- Ca5PdAg4 [P4/mmm], uniaxial [100] strain of +0.5%: DFT (LDA) density of states within about 0.2 eV of the Fermi level 0.586 states/eV per atom, energy relative to the unstrained cell 0.129 meV/atom, uniaxial stress, positive in tension 0.216 GPa
- spinel MgV2O4 [Fd-3m]: mBEEF (remark: not the ground state) net moment 0.57 μB per atom
- CS2 [Pbcn], at 1 GPa: HSE06+D3 longest distance from C to its first shell of neighbours 1.540 Å, change in volume -16.30 %
- Cd3Y4Fe2 [P2/m], ferromagnetic (010) planes stacked antiferromagnetically: DFT-HSE06 theoretical band gap 0.00 eV
- SrCoAlO6 [P-31c]: DFT-HSE06 largest spin moment on one atom 0.982 μB
- C6Cl4S6Fe2 [C2/m], at 2 GPa: r2SCAN+rVV10+SOC theoretical band gap 1.78 eV
- As4GeS8 [F-43m], at 4.5 GPa: PBEsol+D3 theoretical smallest direct gap 1.359 eV
- Eu4MgIn3 [R-3m], on the lattice of Ca4MgIn3: DFT-PBEsol theoretical band gap 0.00 eV
- HfSiC2 [Pmm2]: rev-vdW-DF2 volume 12.4 Å³ per atom
- Ba2ScBiZr2O9 [Cmmm]: DFT-r2SCAN mean electron mass 0.67 electron masses
- SrTaF7 [P2_1/m]: DFT (LDA) (remark: doubtful) mean electron mass 4.98 electron masses
- Pd6Pt [C2/m]: MACE-MPA-0 (machine-learned potential) (remark: without LO-TO splitting) top optical phonon 186 cm⁻¹
- In3Al2BP6 [P3m1]: r2SCAN0 theoretical band gap 1.40 eV
- YAlGeO5 [Pbam], strained +2.25% in shear between [100] and [001]: DFT-r2SCAN mean distance to the nearest neighbour 1.887 Å, shortest distance from Ge to its first shell of neighbours 1.758 Å, longest distance from Ge to its first shell of neighbours 1.914 Å
- SrSc2S3O [Cmc2_1], (001) biaxial strain, ε = +2.25%: DFT-PBEsol energy relative to the unstrained cell 6.794 meV/atom, mean in-plane stress, positive in tension 2.512 GPa
- HfWSeTe3 [Pm]: r2SCAN+rVV10 mean distance from the W site to its 6 nearest neighbours 2.733 Å
- MnFe3 [Pmma]: MEAM (force field) bulk modulus 157 GPa
- MgFeO2 [P4/mmm]: DFT-PBEsol net moment 1.00 μB per atom
- UAu2Sn [R-3m], +2.25% uniaxial strain along [1-100]: DFT-PBEsol lattice constant c 11.96 Å, density 14.84 g/cm³, mean distance to the nearest neighbour 2.982 Å, shortest distance from Au to its first shell of neighbours 2.975 Å, longest distance from Au to its first shell of neighbours 3.052 Å, mean transverse strain -0.909 %
- Cr3FeS4 [I-42m]: TM net moment 1.39 μB per atom
- V2AlC (vanadium aluminum carbide) [R-3m]: RPA@r2SCAN energy relative to the P63/mmc structure 84.26 meV/atom
- KYHfTiO6 [F-43m], at 8 GPa: mBJ hole mass (harmonic mean over directions) 1.380 m_e
- C10H14MgN4O8 [P-1]: r2SCAN+rVV10 theoretical band gap 3.49 eV
- Cd2Zn3STe4 [R3m], strained +6.75% in shear between [1-100] and [11-20]: MACE-MPA-0 (machine-learned potential) energy relative to the unstrained cell 5.516 meV/atom, shear stress 0.852 GPa
- NiSe5SF2 [P1]: r2SCAN+rVV10 (remark: doubtful: two programs disagree under rev-vdW-DF2) theoretical smallest direct gap 1.040 eV
- Kr (krypton) [P6_3/mmc]: HSE06+D3 theoretical smallest direct gap 8.648 eV [measured: Kr (solid, Fm-3m): band gap = 11.6 eV (single crystal)]
- TaMoS2Te2 [P3m1]: r2SCAN+D3(BJ) density of states within about 0.4 eV of the Fermi level 0.485 states/eV per atom
- CrAl12 [Im-3]: DFT-HSE06 volume 16.0 Å³ per atom
- C28H22O2S4 [P2_1/c], at 0.5 GPa: r2SCAN+D3(BJ) theoretical smallest direct gap 1.361 eV
- K3AlF6 (potassium hexafluoroaluminate) [R-3]: DFT-HSE06 theoretical smallest direct gap 8.801 eV, energy relative to the Fm-3m structure -13.53 meV/atom
- Li3VO4 [P2/c], -3% uniaxial strain along [010]: GLLB-SC theoretical band gap 3.85 eV [measured: unstrained Li3VO4 (Pmn21): optical gap = 3.87 eV (single crystal, UV-visible transmission edge)]
- BaMg2AsBi [Cm], Cm order with 61% unlike pairs: DFT-HSE06 energy relative to the Cm order with 50% unlike pairs -9.074 meV/atom